Relaxed structures from a DFT study of α-Ga2O3 (R-3c) with Ti on 6.25% of the Ga sites (2.6×10²¹ cm⁻³); periodic array of neutral dopants, at the undoped r2SCAN lattice

They can include metastable forms, forms that only their symmetry keeps from distorting, and reference structures, such as a clean host or a free molecule. Many lattices were held, and may come from another functional.

A doped cell (Ga15TiO24, net moment 0.9 μB), relaxed in r2SCAN on the undoped crystal's lattice:
{"group": "R3", "cell": {"a": 9.971, "c": 13.444}, "sites": [["Ga", "3a", 0, 0, 0.1447], ["Ga", "3a", 0, 0, 0.3548], ["Ga", "3a", 0, 0, 0.6423], ["Ga", "9b", 0.0006, 0.5002, 0.8556], ["Ga", "9b", 0.0018, 0.5014, 0.1446], ["Ga", "9b", 0.1662, 0.3336, 0.6885], ["Ga", "9b", 0.1673, 0.8322, 0.9788], ["O", "9b", 0.0005, 0.1515, 0.2502], ["O", "9b", 0.0145, 0.1808, 0.5829], ["O", "9b", 0.0146, 0.3338, 0.0844], ["O", "9b", 0.0151, 0.8334, 0.0835], ["O", "9b", 0.0153, 0.6813, 0.5826], ["O", "9b", 0.154, 0.153, 0.7482], ["O", "9b", 0.1631, 0.4813, 0.5855], ["O", "9b", 0.1675, 0.6824, 0.0831], ["Ti", "3a", 0, 0, 0.8541]]}
